We ran rigid-ion Morse (force field) on BaZnO2 (space group P3121) and found that its atomic volume is 17 Å³ per atom. Experiment gives BaZnO2 (P3121) a volume of 16.84 Å³/atom (diffraction).
When KNaPuCl6 (space group No. 8) is calculated with GGA-PBEsol, the atomic volume is 29 Å³ per atom.
When Mg2YSbO6 (space group No. 146) is calculated with GGA-PBEsol, the atomic volume is 12 Å³ per atom.
We ran GGA-PBEsol on ZrRuAs (space group No. 189) and found that its atomic volume is 16 Å³ per atom.
We ran GFN1-xTB (tight binding) on Ga6PAs5 (space group No. 5) (+2% uniaxial deformation along [100]) and found that its atomic volume is 24 Å³ per atom.
We ran SevenNet-l3i5 (machine-learned potential) on TaRhGa (space group No. 62) and found that its atomic volume is 16 Å³ per atom.
We ran SevenNet-0 (machine-learned potential) on Co5Fe2 (space group No. 12) and found that its atomic volume is 11 Å³ per atom.
We ran r2SCAN+D3(BJ) on VPtS3Se (space group No. 156) (FM) and found that its atomic volume is 19 Å³ per atom.
When AgLuTe2 (space group No. 166) is calculated with PET-OMAD-S+D3(BJ) (machine-learned potential), the atomic volume is 26 Å³ per atom.
We ran GGA-PBEsol on Co2CuAl4 (space group No. 166) and found that its atomic volume is 13 Å³ per atom.
We ran PET-OMat-S (machine-learned potential) on IrNi4CuAl4 (space group No. 8) ((100) biaxial strain, ε = +3%) and found that its atomic volume is 13 Å³ per atom.
We ran HSE12s on double perovskite Ba2ZnMoO6 and found that its atomic volume is 13 Å³ per atom.
We ran r²SCAN on MgSc3Ru6Ni2 (space group No. 160) and found that its atomic volume is 15 Å³ per atom.
When IrRhSi2 (space group No. 11) ((010) biaxial strain, ε = +1%) is calculated with SevenNet-l3i5 (machine-learned potential), the atomic volume is 14 Å³ per atom.
We ran AM05 on Cd2STe (space group No. 26) and found that its atomic volume is 30 Å³ per atom.
We ran GGA-PBEsol on Ba2IrZnSe6 (space group Fm-3m) and found that its atomic volume is 25 Å³ per atom.
We ran GGA-PBEsol on PtCu (space group No. 5) ((100) biaxial strain, ε = -3.6%) and found that its atomic volume is 13 Å³ per atom.
When NbRu2Zn (space group No. 225) is calculated with HSE, the atomic volume is 14 Å³ per atom.
We ran HSE06+D3 on C6H18Cl4P2Si (space group No. 14) (pressurized to 1 GPa) and found that its atomic volume is 10 Å³ per atom. In the lab, C6H18Cl4P2Si (P21/c) at ambient pressure shows a volume of 11.17 Å³/atom (120 K, diffraction).
We ran MS2 on Ta2Mo5 (space group No. 166) and found that its atomic volume is 16 Å³ per atom.
We ran r2SCAN+rVV10 on YInPt2O7 (space group No. 74) and found that its atomic volume is 12 Å³ per atom.
We ran PET-OMat-S (machine-learned potential) on TiCo2PdSi5 (space group No. 156) and found that its atomic volume is 14 Å³ per atom.
We ran GGA-PBEsol on NbW6Al (space group No. 123) and found that its atomic volume is 16 Å³ per atom.
When Pd6AgAl2 (space group Fmmm) is calculated with r2SCAN+rVV10, the atomic volume is 15 Å³ per atom.
We ran GGA-PBEsol on TiNiCo6 (space group P4/mmm) (P4/mmm order with 33% unlike pairs) and found that its atomic volume is 11 Å³ per atom.
When Zr2OsCo (space group No. 166) ((110) biaxial strain, ε = -1.5%) is calculated with HSE (remark: not the ground state), the atomic volume is 17 Å³ per atom.
We ran PET-OMat-S+D3(BJ) (machine-learned potential) on gamma-SeO2 (space group Pmc21) (-3% biaxial strain in the (001) plane) and found that its atomic volume is 14 Å³ per atom. Measurements on unstrained SeO2 (P42/mbc) find a volume of 14.58 Å³/atom (139 K, diffraction).
We ran PET-OMat-S+D3(BJ) (machine-learned potential) on C16H2Br2F10N4 (space group No. 2) (pressurized to 6 GPa) and found that its atomic volume is 10 Å³ per atom. As measured, C16H2Br2F10N4 (P-1) at ambient pressure has a volume of 12.45 Å³/atom (100 K, diffraction).
When HfZr2Ga4 (space group Immm) is calculated with r²SCAN, the atomic volume is 18 Å³ per atom.
We ran SevenNet-0 (machine-learned potential) on C15 NbCr2 (space group No. 227) (+1% uniaxial deformation along [110]) and found that its atomic volume is 14 Å³ per atom. As measured, unstrained NbCr2 (Fd-3m) has a volume of 14.13 Å³/atom (diffraction).
We ran r²SCAN on K2Li2CuPdS4 (space group No. 8) and found that its atomic volume is 21 Å³ per atom.
When C7H9N (space group No. 43) (pressurized to 2 GPa) is calculated with r2SCAN+rVV10, the atomic volume is 8 Å³ per atom. In the lab, C7H9N (Fdd2) at ambient pressure shows a volume of 9.48 Å³/atom (120 K, diffraction).